Relaxed structures from a DFT study of Bi on Ca's site in CaF2 (Fm-3m)

They can include metastable forms and reference structures, such as a clean host or a free molecule. Learned potentials proposed many of the starting structures, and made any amorphous part.

A periodic cell (BiCa38F78, charge +1), relaxed in r2SCAN:
117
Lattice="-8.1575 5.4383 8.1575 -8.1575 -8.1575 5.4383 8.1575 5.4383 8.1575" pbc="T T T"
Bi 0 -0.001 0
F -1.353 -1.352 1.356
Ca -2.76 0.001 2.766
F -4.07 -4.071 4.075
F -4.087 -1.363 4.089
F -1.361 -1.359 4.064
F -4.089 1.362 4.087
F -1.361 1.367 4.06
F 1.365 1.364 4.059
Ca -5.396 -5.396 5.437
Ca -2.714 -2.716 5.449
Ca -5.446 -0.01 5.442
Ca 0 0.003 5.437
Ca -2.715 2.722 5.439
Ca 2.716 2.723 5.44
F -6.807 -6.802 6.792
F -6.796 -4.093 6.795
F -4.074 -4.07 6.803
F -6.806 -1.36 6.798
F -4.081 -1.359 6.796
F -1.354 -1.36 6.799
F -6.797 1.374 6.798
F -4.075 1.353 6.794
F -1.359 1.362 6.783
F 1.359 1.361 6.785
F -6.805 4.083 6.805
F -4.098 4.077 6.793
F -1.368 4.085 6.794
F 1.368 4.085 6.794
F 4.099 4.076 6.798
Ca -2.715 -0.002 8.145
Ca 0 2.73 8.14
Ca -8.156 -5.392 8.201
Ca -5.446 -2.708 8.155
Ca -8.157 0.002 8.161
Ca -5.396 2.676 8.158
Ca -2.72 5.438 8.158
Ca 2.721 5.438 8.157
F -9.516 -4.061 9.523
F -6.796 -4.062 9.524
F -4.088 -4.082 9.506
F -4.087 -1.355 9.509
F -1.364 -1.361 9.53
F -9.515 -1.345 9.521
F -6.798 -1.345 9.518
F -9.518 1.38 9.522
F -6.795 1.38 9.525
F -4.07 1.351 9.519
F -1.361 1.366 9.501
F 1.362 1.366 9.499
F -6.805 4.085 9.512
F -4.098 4.076 9.519
F -1.366 4.075 9.509
F 1.367 4.076 9.512
F 4.099 4.078 9.52
Ca -2.764 -2.719 10.834
Ca -0.001 0.043 10.827
Ca -8.156 -2.703 10.888
Ca -10.873 -0.001 10.88
Ca -5.442 -0.001 10.881
Ca -8.157 2.677 10.926
Ca -2.715 2.72 10.872
Ca 2.716 2.72 10.873
Ca -5.393 5.438 10.919
Ca -0.002 5.422 10.865
F -12.256 -1.359 12.233
F -9.524 -1.357 12.241
F -6.791 -1.356 12.244
F -4.059 -1.357 12.234
F -1.352 -1.366 12.241
F -1.362 1.339 12.229
F 1.361 1.339 12.232
F -4.088 1.368 12.234
F -6.794 4.08 12.223
F -4.071 4.074 12.244
F -1.359 4.064 12.235
F 1.358 4.064 12.232
F -4.069 6.801 12.247
F -1.361 6.781 12.229
F 1.359 6.78 12.23
F -9.52 1.353 12.254
F -6.796 1.353 12.252
Ca -8.158 -0.011 13.613
Ca -2.762 0.043 13.595
Ca -5.443 2.721 13.608
Ca 0 2.717 13.592
Ca -2.712 5.427 13.599
Ca -0.001 8.111 13.552
F -1.352 -1.364 14.948
F -12.256 -1.357 14.955
F -9.525 -1.366 14.959
F -6.79 -1.366 14.959
F -4.06 -1.358 14.96
F -1.36 1.345 14.955
F -9.516 1.358 14.968
F -6.798 1.357 14.97
F -4.082 1.366 14.959
F -6.803 4.079 14.954
F -4.077 4.078 14.957
F -1.351 4.079 14.955
F -4.083 6.789 14.951
F -1.362 6.812 14.958
F -1.351 9.521 14.961
Ca -10.874 -0.004 16.313
Ca -5.442 -0.003 16.314
Ca -8.158 2.716 16.316
Ca -2.711 2.729 16.312
Ca -5.443 5.435 16.305
Ca -2.761 8.115 16.316
F -9.523 1.355 17.695
F -6.797 1.352 17.693
F -4.068 1.357 17.666
F -6.797 4.078 17.689
F -4.07 4.082 17.665
F -4.088 6.79 17.678
Ca -5.397 2.718 18.988
F -6.805 4.071 20.397

A periodic cell (BiCa38F78, charge -1), relaxed in r2SCAN:
117
Lattice="-8.1575 5.4383 8.1575 -8.1575 -8.1575 5.4383 8.1575 5.4383 8.1575" pbc="T T T"
F -1.395 -1.456 1.383
Ca -2.695 0.003 2.703
F -4.075 -4.061 4.09
F -1.365 -1.374 4.102
F -4.081 -1.339 4.095
F -4.077 1.368 4.081
F -1.349 1.332 4.153
F 1.352 1.334 4.174
Ca -5.435 0.034 5.445
Ca -2.698 2.695 5.428
Ca 2.697 2.71 5.442
Ca -5.413 -5.494 5.466
Ca -2.734 -2.716 5.454
Ca 0.01 -0.012 5.459
F -4.063 3.986 6.716
F -4.078 -4.064 6.814
F -6.801 -3.969 6.787
F -4.086 -1.354 6.804
F -1.362 -1.367 6.811
F -6.794 -1.274 6.807
F -4.074 1.343 6.822
F -1.358 1.354 6.829
F 1.355 1.361 6.846
F -6.77 1.476 6.805
F -1.385 4.08 6.814
F 1.321 4.078 6.808
F 3.992 4.079 6.812
F -6.597 -6.51 7.082
Bi -7.793 5.189 7.905
F -5.536 5.413 8.141
Ca -8.175 -5.418 8.181
Ca -5.456 -2.715 8.156
Ca -8.147 0.026 8.166
Ca -2.725 -0.001 8.16
Ca -0.015 2.735 8.168
Ca -5.376 2.76 8.214
Ca -2.796 5.432 8.164
Ca 2.697 5.437 8.172
F -9.526 -4.068 9.537
F -6.801 -4.067 9.538
F -4.089 -4.071 9.523
F -9.508 -1.357 9.523
F -6.805 -1.364 9.53
F -4.099 -1.352 9.516
F -1.371 -1.35 9.489
F -9.518 1.337 9.525
F -6.789 1.326 9.535
F -4.073 1.343 9.54
F -1.379 1.377 9.519
F 1.352 1.376 9.527
F -1.349 4.086 9.53
F 1.351 4.081 9.536
F 4.058 4.077 9.531
F -3.991 4.012 9.597
F -6.798 3.92 9.656
Ca -0.034 0.041 10.849
Ca -5.418 5.464 10.825
Ca -8.17 -2.717 10.894
Ca -2.761 -2.705 10.873
Ca -10.857 0.015 10.874
Ca -5.443 -0.002 10.895
Ca -8.19 2.685 10.929
Ca -2.702 2.711 10.92
Ca 2.715 2.724 10.905
Ca -0.01 5.449 10.88
F -1.393 -1.349 12.147
F 1.368 -1.219 12.083
F -6.805 -1.36 12.25
F -4.098 -1.361 12.244
F -12.146 -1.296 12.179
F 1.357 1.395 12.244
F 1.366 4.113 12.245
F -9.502 -1.365 12.25
F -9.529 1.344 12.268
F -6.802 1.342 12.27
F -4.078 1.354 12.251
F -1.352 1.37 12.252
F -6.797 4.066 12.266
F -4.076 4.083 12.262
F -1.357 4.095 12.252
F -4.079 6.806 12.254
F -1.368 6.806 12.252
F 1.343 6.816 12.251
Ca -8.166 -0.014 13.624
Ca -2.695 -0.025 13.616
Ca -5.434 2.721 13.602
Ca 0.013 2.746 13.606
Ca -2.733 5.445 13.605
Ca -0.046 8.169 13.612
F -1.57 9.441 14.881
F -9.494 -1.36 14.969
F -6.811 -1.353 14.975
F -4.149 -1.371 14.955
F -12.097 -1.312 15.006
F -9.509 1.369 14.966
F -6.795 1.361 14.999
F -4.074 1.359 14.957
F -1.351 1.439 14.951
F -6.793 4.07 14.967
F -4.08 4.079 14.968
F -1.357 4.113 14.964
F -4.088 6.79 14.967
F -1.361 6.788 14.974
F -1.543 -1.168 15.155
Ca -10.864 0.021 16.336
Ca -5.431 0.007 16.332
Ca -8.145 2.723 16.34
Ca -2.71 2.725 16.314
Ca -5.445 5.439 16.329
Ca -2.76 8.15 16.333
F -9.507 1.382 17.668
F -4.071 1.377 17.665
F -6.792 4.08 17.653
F -4.067 4.091 17.665
F -4.094 6.798 17.693
F -6.77 1.36 17.774
Ca -5.375 2.762 19.079

A periodic cell (BiCa38F78, charge -3), relaxed in r2SCAN:
117
Lattice="-8.1575 5.4383 8.1575 -8.1575 -8.1575 5.4383 8.1575 5.4383 8.1575" pbc="T T T"
F -2.338 -2.331 2.313
Ca -2.768 -0.096 2.653
F -4.083 -4.096 4.081
F -4.133 -1.349 4.115
F -4.067 1.349 4.073
F -1.272 -1.257 4.179
F -1.333 1.382 4.169
F 1.377 1.373 4.161
Ca -5.459 -5.462 5.431
Ca -2.692 -2.691 5.351
Ca -5.416 0.007 5.443
Ca -2.713 2.698 5.443
Ca 2.74 2.72 5.446
Ca 0.014 0.032 5.476
F -6.658 3.909 6.605
F -4.061 -4.066 6.774
F -6.788 -4.022 6.81
F -6.756 -1.363 6.789
F -4.045 -1.363 6.789
F -1.355 -1.363 6.791
F -6.785 1.295 6.768
F -4.059 1.339 6.807
F -1.36 1.353 6.846
F -4.024 4.074 6.792
F -1.345 4.068 6.802
F 1.317 4.069 6.79
F 3.985 4.064 6.782
F 1.38 1.372 6.851
F -6.655 -6.635 6.975
Ca -5.417 -2.732 8.136
Ca -8.139 -0.037 8.117
Ca -5.462 2.738 8.146
Ca -8.121 -5.409 8.196
Ca -2.691 -0.037 8.229
Ca -0.01 2.712 8.173
F -1.276 -1.473 9.402
F -9.46 1.214 9.4
F -9.519 -4.079 9.537
F -6.771 -4.068 9.539
F -4.066 -4.072 9.505
F -9.525 -1.409 9.502
F -6.806 -1.402 9.499
F -4.139 -1.374 9.463
F -6.805 1.274 9.471
F 1.33 1.329 9.543
F -4.085 1.369 9.497
F -1.336 1.392 9.499
F -3.996 4.08 9.509
F -1.365 4.081 9.523
F 1.259 4.059 9.528
F 3.813 4.1 9.481
F -6.563 3.839 9.745
Ca -10.871 0.042 10.845
Ca -8.236 2.749 10.821
Ca -8.174 -2.721 10.864
Ca -2.772 -2.621 10.924
Ca -5.44 0.016 10.853
Ca -0.083 -0.039 10.915
Ca -2.71 2.669 10.895
Ca 2.717 2.698 10.888
Ca -5.453 5.432 10.857
Ca -0.017 5.434 10.873
F -2.356 -0.375 11.251
F -12.156 -1.372 12.231
F -9.523 -1.367 12.212
F -6.899 -1.349 12.208
F -9.494 1.322 12.232
F -6.826 1.386 12.191
F -4.146 1.411 12.243
F -4.062 4.094 12.236
F -1.366 4.122 12.239
F 1.353 4.119 12.233
F -4.069 6.814 12.231
F -1.364 6.79 12.195
F 1.384 6.783 12.199
F -4.344 -1.388 12.255
F 1.358 1.442 12.27
F -1.29 1.496 12.33
F -6.798 4.117 12.303
Ca -2.771 -0.047 13.495
Ca 0.035 8.124 13.539
Ca -10.868 -2.724 13.585
Ca -5.507 -2.719 13.589
Bi -0.904 -2.718 13.579
Ca -8.166 0.004 13.557
Ca -5.455 2.743 13.561
Ca 0.021 2.751 13.619
Ca -2.721 5.457 13.595
F -1.532 9.246 14.648
F -12.182 -1.366 14.941
F -9.505 -1.354 14.934
F -6.845 -1.355 14.945
F -6.785 1.343 14.887
F -9.521 1.358 14.883
F -4.082 1.369 14.929
F -6.788 4.077 14.945
F -4.083 4.077 14.947
F -1.37 4.077 14.947
F -1.333 6.724 14.913
F -4.169 -1.349 14.957
F -1.339 1.431 14.977
F -4.08 6.787 14.963
F -1.525 -1.087 15.232
Ca -10.874 0.016 16.293
Ca -5.418 -0.006 16.285
Ca -8.143 2.681 16.26
Ca -2.722 2.695 16.298
Ca -5.452 5.407 16.332
Ca -2.767 8.204 16.396
F -9.483 1.324 17.556
F -6.776 1.341 17.572
F -6.8 4.037 17.588
F -4.068 1.337 17.664
F -4.064 4.058 17.658
F -4.146 6.746 17.653
Ca -5.454 2.717 19.036
F -6.557 4.321 20.137

A periodic cell (BiCa38F78, charge -2, atomic moments summing to 0.7 μB), relaxed in r2SCAN with forces of up to 0.10 eV/Å left:
117
Lattice="-8.1575 5.4383 8.1575 -8.1575 -8.1575 5.4383 8.1575 5.4383 8.1575" pbc="T T T"
F -1.551 -1.544 1.523
Ca -2.706 0.002 2.703
F -4.072 -4.067 4.09
F -1.369 -1.361 4.141
F -4.088 -1.346 4.094
F -4.083 1.369 4.079
F -1.353 1.335 4.15
F 1.349 1.342 4.174
Ca -2.73 -2.715 5.443
Ca -5.43 0.029 5.442
Ca -2.7 2.695 5.424
Ca 2.697 2.709 5.444
Ca -5.404 -5.513 5.465
Ca 0.003 -0.009 5.47
F -4.037 3.974 6.711
F -4.07 -4.065 6.816
F -6.809 -3.98 6.802
F -4.087 -1.362 6.802
F -1.371 -1.369 6.815
F -6.79 -1.297 6.805
F -4.064 1.334 6.815
F -6.761 1.409 6.774
F -1.36 1.356 6.836
F -1.365 4.069 6.808
F 1.32 4.073 6.81
F 3.985 4.077 6.811
F 1.355 1.361 6.852
F -6.62 -6.542 7.055
Ca -8.175 -5.442 8.155
Ca -5.459 -2.727 8.151
Ca -8.149 0.02 8.152
Ca -2.727 -0.003 8.168
Ca -0.011 2.722 8.18
Ca -5.394 2.776 8.213
Ca -2.768 5.423 8.155
Ca 2.685 5.437 8.168
F -9.522 -4.079 9.528
F -6.802 -4.085 9.536
F -4.093 -4.07 9.52
F -9.509 -1.376 9.515
F -6.809 -1.395 9.521
F -4.111 -1.351 9.507
F -1.375 -1.364 9.461
F -9.515 1.3 9.51
F -6.803 1.264 9.507
F -4.074 1.346 9.537
F -1.374 1.365 9.528
F 1.349 1.372 9.534
F -1.318 4.081 9.531
F 1.339 4.08 9.539
F 4 4.084 9.523
F -3.917 4.033 9.562
F -6.525 3.773 9.885
Ca -5.418 5.462 10.815
Ca -8.167 -2.729 10.883
Ca -2.769 -2.688 10.866
Ca -10.856 0.01 10.874
Ca -5.456 0.003 10.882
Ca -0.02 0.017 10.882
Ca -8.177 2.717 10.901
Ca -2.704 2.712 10.914
Ca 2.703 2.718 10.914
Ca -0.011 5.452 10.879
F -1.568 -1.189 12.057
F -9.462 -1.367 12.239
F -6.816 -1.361 12.24
F -4.16 -1.367 12.244
F -12.048 -1.332 12.202
F -4.092 1.358 12.247
F 1.359 4.15 12.246
F -1.372 6.804 12.237
F 1.35 6.815 12.23
F -6.805 1.346 12.251
F -9.524 1.35 12.253
F -1.358 1.422 12.268
F 1.327 1.504 12.272
F -4.077 4.088 12.257
F -1.366 4.115 12.252
F -4.077 6.816 12.261
F -6.824 4.086 12.351
F -13.72 -2.767 13.515
Ca -8.165 -0.006 13.604
Ca -2.712 -0.012 13.614
Ca -5.449 2.733 13.591
Ca 0.003 2.758 13.614
Ca -2.74 5.452 13.603
Ca -0.023 8.154 13.589
F -1.605 9.414 14.844
F -9.49 -1.356 14.96
F -4.158 -1.365 14.952
F -12.099 -1.324 15.007
F -6.817 -1.35 14.965
F -9.515 1.362 14.952
F -6.8 1.355 14.966
F -4.089 1.371 14.954
F -1.364 1.442 14.962
F -6.796 4.072 14.976
F -4.086 4.083 14.966
F -1.371 4.114 14.965
F -4.098 6.785 14.975
F -1.368 6.779 14.956
F -1.55 -1.18 15.137
Bi 0.372 10.446 15.867
Ca -10.866 0.018 16.332
Ca -5.432 0.013 16.323
Ca -8.148 2.712 16.332
Ca -2.722 2.723 16.317
Ca -5.457 5.428 16.348
Ca -2.764 8.146 16.346
F -6.816 4.053 17.595
F -6.763 1.339 17.705
F -9.516 1.371 17.654
F -4.065 1.372 17.658
F -4.064 4.092 17.665
F -4.098 6.797 17.697
Ca -5.384 2.769 19.097
F -6.468 4.495 20.047

A periodic cell (BiCa38F78, atomic moments summing to 0.8 μB), relaxed in r2SCAN:
117
Lattice="-8.1575 5.4383 8.1575 -8.1575 -8.1575 5.4383 8.1575 5.4383 8.1575" pbc="T T T"
Bi -0.002 -0.003 0.002
F -1.632 -1.625 1.631
Ca -2.754 -0.019 2.752
F -4.069 -4.075 4.07
F -4.088 -1.361 4.088
F -4.089 1.364 4.087
F -1.364 1.362 4.074
F 1.366 1.364 4.094
F -1.343 -1.345 4.167
Ca -5.405 -5.405 5.418
Ca -2.715 -2.714 5.439
Ca -5.439 -0.008 5.438
Ca 0.004 0.005 5.448
Ca -2.715 2.716 5.441
Ca 2.72 2.721 5.445
F -6.795 -4.085 6.802
F -4.071 -4.07 6.8
F -6.8 -1.367 6.798
F -4.079 -1.36 6.8
F -1.36 -1.361 6.831
F -6.792 1.344 6.792
F -4.071 1.349 6.798
F -1.358 1.36 6.796
F 1.362 1.364 6.805
F -6.779 4.026 6.78
F -4.08 4.071 6.793
F -1.357 4.074 6.798
F 1.361 4.079 6.797
F 4.082 4.079 6.797
F -6.779 -6.783 6.859
Ca -8.156 -5.408 8.189
Ca -5.442 -2.72 8.151
Ca -8.155 -0.007 8.158
Ca -2.714 -0.003 8.156
Ca -5.405 2.687 8.156
Ca 0 2.722 8.155
Ca -2.704 5.43 8.161
F -9.517 -4.08 9.525
F -6.795 -4.069 9.527
F -4.087 -4.082 9.508
F -9.512 -1.391 9.519
F -6.796 -1.359 9.516
F -4.089 -1.359 9.51
F -1.366 -1.359 9.532
F -9.504 1.273 9.503
F -6.791 1.363 9.521
F -4.069 1.35 9.521
F -1.361 1.364 9.508
F 1.365 1.369 9.513
F -6.732 4.059 9.532
F -4.065 4.074 9.522
F -1.361 4.074 9.52
F 1.33 4.081 9.516
F 3.987 4.096 9.501
Ca -2.752 -2.72 10.846
Ca 0.019 0.03 10.846
Ca -8.155 -2.716 10.884
Ca -10.868 -0.011 10.874
Ca -5.446 0.001 10.877
Ca -8.177 2.689 10.906
Ca -2.711 2.717 10.877
Ca 2.711 2.729 10.88
Ca -5.405 5.439 10.908
Ca -0.002 5.434 10.87
F -9.488 -1.363 12.238
F -6.797 -1.355 12.233
F -4.093 -1.355 12.231
F -1.424 -1.341 12.223
F -9.522 1.35 12.24
F -6.797 1.354 12.245
F -4.089 1.368 12.233
F -1.366 1.355 12.233
F -6.792 4.077 12.222
F -4.069 4.077 12.244
F -1.362 4.077 12.238
F 1.355 4.109 12.235
F -4.071 6.8 12.246
F -1.363 6.787 12.227
F 1.359 6.798 12.229
F -12.145 -1.377 12.252
F 1.346 1.445 12.251
Ca -5.454 -2.712 13.593
Ca -8.158 -0.004 13.598
Ca -2.753 0.032 13.597
Ca -5.443 2.722 13.597
Ca -0.003 2.726 13.596
Ca -2.716 5.437 13.603
Ca -0.002 8.126 13.565
F -9.519 1.354 14.949
F -6.797 4.079 14.922
F -1.379 9.501 14.894
F -12.239 -1.36 14.956
F -9.518 -1.36 14.957
F -6.8 -1.356 14.955
F -4.078 -1.352 14.961
F -1.379 -1.306 14.974
F -6.8 1.358 14.958
F -4.086 1.37 14.956
F -1.366 1.375 14.962
F -4.079 4.078 14.954
F -1.357 4.085 14.955
F -4.087 6.789 14.954
F -1.362 6.803 14.951
Ca -10.878 -0.003 16.308
Ca -5.442 0.002 16.313
Ca -8.161 2.713 16.306
Ca -2.719 2.726 16.315
Ca -5.442 5.433 16.314
Ca -2.751 8.124 16.337
F -6.815 4.063 17.586
F -9.523 1.354 17.659
F -6.794 1.356 17.68
F -4.068 1.354 17.666
F -4.069 4.08 17.666
F -4.089 6.793 17.683
Ca -5.403 2.737 19.001
F -6.525 4.343 20.122

A periodic cell (BiCa38F78, charge +2, atomic moments summing to 0.9 μB), relaxed in r2SCAN:
117
Lattice="-8.1575 5.4383 8.1575 -8.1575 -8.1575 5.4383 8.1575 5.4383 8.1575" pbc="T T T"
Bi 0.001 -0.001 0
F -1.294 -1.292 1.298
Ca -2.781 -0.001 2.783
F -1.363 -1.358 4.037
F -1.363 1.372 4.021
F 1.365 1.371 4.022
F -4.068 -4.067 4.075
F -4.088 -1.365 4.088
F -4.09 1.361 4.089
Ca -5.378 -5.374 5.437
Ca -5.447 -0.017 5.44
Ca -0.001 0.006 5.431
Ca -2.714 2.724 5.436
Ca 2.716 2.728 5.438
Ca -2.712 -2.717 5.455
F -6.868 -6.858 6.732
F -6.795 -4.118 6.796
F -4.073 -4.07 6.803
F -6.809 -1.36 6.798
F -4.08 -1.36 6.796
F -1.35 -1.361 6.798
F -6.796 1.399 6.798
F -4.074 1.352 6.793
F -1.358 1.361 6.762
F 1.359 1.361 6.764
F -4.128 4.075 6.791
F -1.378 4.09 6.793
F 1.379 4.088 6.792
F 4.133 4.075 6.794
F -6.864 4.14 6.865
Ca -2.712 -0.001 8.138
Ca 0 2.735 8.128
Ca -8.156 -5.363 8.222
Ca -5.447 -2.701 8.156
Ca -8.158 0.007 8.164
Ca -5.377 2.655 8.156
Ca -2.724 5.439 8.159
Ca 2.724 5.438 8.156
F -9.515 -4.051 9.524
F -6.796 -4.051 9.526
F -4.088 -4.08 9.503
F -4.086 -1.354 9.509
F -9.515 -1.325 9.52
F -6.798 -1.324 9.517
F -4.068 1.348 9.518
F -9.518 1.416 9.528
F -6.795 1.415 9.53
F -1.361 1.368 9.491
F 1.361 1.367 9.488
F -6.865 4.144 9.454
F -4.131 4.073 9.521
F -1.378 4.073 9.505
F 1.377 4.073 9.508
F 4.129 4.072 9.521
F -1.363 -1.36 9.555
Ca -2.779 -2.717 10.814
Ca -0.001 0.064 10.8
Ca -8.155 -2.691 10.893
Ca -10.872 0.003 10.884
Ca -5.442 0.001 10.884
Ca -2.715 2.718 10.869
Ca 2.714 2.716 10.87
Ca -5.378 5.436 10.94
Ca -0.002 5.41 10.86
Ca -8.156 2.655 10.953
F -12.286 -1.353 12.233
F -9.534 -1.354 12.245
F -6.779 -1.354 12.248
F -4.026 -1.354 12.232
F -1.363 1.304 12.224
F 1.361 1.303 12.225
F -4.089 1.371 12.235
F -1.359 4.043 12.237
F 1.358 4.044 12.233
F -6.795 4.079 12.199
F -4.071 4.073 12.245
F -4.069 6.799 12.25
F -1.361 6.771 12.228
F 1.358 6.77 12.229
F -1.293 -1.425 12.3
F -9.518 1.352 12.265
F -6.796 1.352 12.263
Ca -0.001 8.083 13.532
Ca -8.157 -0.016 13.625
Ca -2.781 0.064 13.597
Ca -5.445 2.72 13.615
Ca 0.001 2.712 13.59
Ca -2.71 5.42 13.597
F -1.293 -1.421 14.888
F -4.084 6.789 14.95
F -12.29 -1.356 14.959
F -9.536 -1.369 14.962
F -6.779 -1.371 14.961
F -4.029 -1.356 14.962
F -1.361 1.32 14.955
F -9.516 1.359 14.989
F -6.799 1.359 14.991
F -4.083 1.367 14.961
F -6.807 4.08 14.955
F -4.077 4.079 14.957
F -1.348 4.078 14.955
F -1.362 6.838 14.957
F -1.289 9.577 15.021
Ca -10.873 -0.009 16.316
Ca -5.443 -0.005 16.317
Ca -8.156 2.713 16.322
Ca -2.71 2.736 16.313
Ca -5.445 5.436 16.298
Ca -2.779 8.093 16.316
F -9.522 1.348 17.731
F -6.794 1.347 17.731
F -4.067 1.358 17.664
F -6.794 4.077 17.716
F -4.069 4.084 17.666
F -4.089 6.786 17.678
Ca -5.377 2.72 18.971
F -6.864 4.012 20.456

A periodic cell (BiCa19F40, charge -1), relaxed in r2SCAN with forces of up to 0.19 eV/Å left:
60
Lattice="-2.7192 5.4383 8.1575 8.1575 5.4383 2.7192 -8.1575 5.4383 -2.7192" pbc="T T T"
F -6.741 6.823 -1.254
Ca -2.714 2.71 -0.003
Ca -5.396 5.426 0.016
Ca 0.005 5.445 0.017
Ca -2.7 8.14 -0.031
F -4.085 4.038 1.328
F -1.362 6.721 1.288
F -4.067 6.793 1.349
F 1.365 6.789 1.341
F -4.145 9.512 1.315
F 1.37 4.048 1.371
F -1.353 4.07 1.358
F -6.769 6.79 1.391
F 1.522 9.475 1.38
F -1.588 9.248 1.576
Ca -2.738 5.401 2.669
Ca 2.727 5.406 2.677
Ca 0.002 8.147 2.734
Ca -5.413 8.151 2.724
Ca -2.69 10.863 2.679
Ca 0.017 2.741 2.757
F -1.424 6.723 3.914
F 1.414 6.751 4.01
F -9.447 9.426 4.02
F -4.01 12.197 4.045
F -1.354 4.084 4.082
F 1.349 4.082 4.1
F -4.068 6.769 4.073
F 4.09 6.778 4.052
F 6.802 6.907 4.1
F -6.769 9.482 4.082
F -4.024 9.477 4.062
F 1.388 9.516 4.061
F -1.347 9.584 4.101
F -1.307 12.232 4.069
Ca 0.035 5.521 5.428
Ca -2.578 8.148 5.423
Ca 2.685 8.107 5.426
Ca 0.021 10.831 5.449
Ca -2.698 13.546 5.385
Ca -5.354 10.806 5.451
F -0.326 7.758 5.794
F -4.151 6.805 6.749
F 4.093 9.47 6.722
F -6.726 9.493 6.79
F -4.021 9.465 6.805
F 1.426 9.525 6.799
F -6.777 12.198 6.791
F -4.05 12.204 6.764
F -1.335 12.245 6.781
F 1.377 12.215 6.794
F 1.545 6.683 6.871
F -1.377 9.632 6.893
Bi -2.511 5.613 7.97
Ca 0.035 8.129 8.052
Ca 2.735 10.853 8.115
Ca 0.043 13.554 8.151
F 4.072 9.456 9.359
F 1.368 9.488 9.476
F 1.362 12.204 9.505

A periodic cell (BiCa38F78, charge -3), relaxed in r2SCAN:
117
Lattice="-8.1575 5.4383 8.1575 -8.1575 -8.1575 5.4383 8.1575 5.4383 8.1575" pbc="T T T"
F -1.656 -1.587 1.604
Ca -2.729 0.004 2.713
F -4.035 -4.063 4.101
F -4.101 -1.355 4.096
F -4.091 1.371 4.083
F -1.375 -1.341 4.157
F -1.365 1.344 4.161
F 1.341 1.349 4.189
Ca -5.383 -5.568 5.422
Ca -2.72 -2.713 5.43
Ca -5.429 0.018 5.443
Ca -2.708 2.697 5.434
Ca -0.009 -0.001 5.48
Ca 2.695 2.7 5.45
F -6.758 1.389 6.75
F -4.044 3.973 6.714
F -4.08 -4.081 6.8
F -6.842 -3.969 6.838
F -4.081 -1.375 6.801
F -1.371 -1.375 6.812
F -6.789 -1.304 6.803
F -4.054 1.317 6.811
F -1.35 4.055 6.807
F 1.317 4.06 6.819
F 3.982 4.07 6.806
F -1.362 1.356 6.853
F 1.359 1.354 6.865
F -6.569 -6.499 7.096
Ca -5.456 -2.743 8.143
Ca -8.157 0.011 8.136
Ca -8.178 -5.447 8.158
Ca -2.712 -0.018 8.184
Ca -0.004 2.694 8.204
Ca -5.407 2.773 8.2
Ca -2.709 5.411 8.156
Ca 2.678 5.424 8.171
F -1.371 -1.401 9.443
F -9.523 -4.081 9.533
F -6.797 -4.098 9.549
F -4.093 -4.082 9.514
F -9.499 -1.389 9.509
F -6.805 -1.422 9.509
F -4.113 -1.362 9.501
F -6.817 1.21 9.47
F -9.516 1.287 9.482
F -4.058 1.331 9.53
F 1.336 1.354 9.541
F -3.835 4.041 9.519
F -1.276 4.063 9.541
F 1.34 4.065 9.546
F 3.959 4.079 9.525
F -1.35 1.319 9.559
F -6.218 3.544 10.095
Ca -8.151 2.757 10.827
Ca -5.393 5.457 10.785
Ca -8.155 -2.736 10.876
Ca -2.767 -2.69 10.86
Ca 0.049 -0.106 10.947
Ca -10.853 0.016 10.862
Ca -5.457 0.003 10.869
Ca -2.692 2.692 10.905
Ca 2.691 2.667 10.926
Ca 0.003 5.447 10.884
F -1.714 -1.086 11.986
F -11.918 -1.383 12.206
F -9.405 -1.361 12.226
F -6.81 -1.367 12.229
F -4.21 -1.382 12.249
F -9.498 1.372 12.223
F -6.805 1.356 12.224
F -4.1 1.362 12.243
F -4.069 4.094 12.245
F 1.356 4.138 12.249
F -1.37 6.803 12.232
F 1.355 6.804 12.223
F -1.355 1.442 12.291
F 1.305 1.503 12.35
F -1.368 4.127 12.251
F -4.079 6.813 12.258
F -6.865 4.122 12.365
F -13.674 -2.648 13.519
Ca -8.151 0 13.575
Ca -2.734 0.003 13.617
Ca -5.467 2.755 13.558
Ca -0.016 2.759 13.628
Ca -2.742 5.453 13.599
Ca -0.007 8.182 13.597
F -1.612 9.414 14.817
F -9.521 1.349 14.923
F -6.802 1.354 14.93
F -4.109 1.385 14.947
F -4.092 4.084 14.946
F -1.365 6.78 14.942
F -9.463 -1.359 14.955
F -6.815 -1.352 14.955
F -4.164 -1.365 14.954
F -12.057 -1.331 15.005
F -1.382 1.438 14.973
F -6.799 4.072 14.962
F -1.384 4.115 14.962
F -4.1 6.78 14.973
F -1.565 -1.176 15.144
Bi 0.426 10.471 15.778
Ca -10.862 0.015 16.322
Ca -5.436 0.011 16.31
Ca -8.156 2.688 16.313
Ca -2.726 2.721 16.31
Ca -2.753 8.157 16.341
Ca -5.46 5.413 16.369
F -6.833 4.002 17.531
F -9.521 1.352 17.629
F -4.059 1.365 17.65
F -4.031 4.088 17.629
F -6.758 1.311 17.652
F -4.093 6.801 17.688
Ca -5.383 2.794 19.087
F -5.968 4.873 19.639
